Simulation summary

WRe in Pm-3m by r2SCAN -> bulk elastic modulus 354 GPa
TlNiCl3 in R-3m by HSE06 -> theoretical Eg (direct) 3.92 eV
WO2Cl2 in Fmm2, No. 42, no spin by r²SCAN+rVV10 -> rigidity modulus 18.8 GPa, E-modulus 47.5 GPa
stishovite (SiO2) in P42/mnm, No. 136 by HSE06 -> theoretical Eg (direct) 7.66 eV; vs experimental value: optical gap = 8.75 eV (single crystal, 290 K, optical absorption threshold)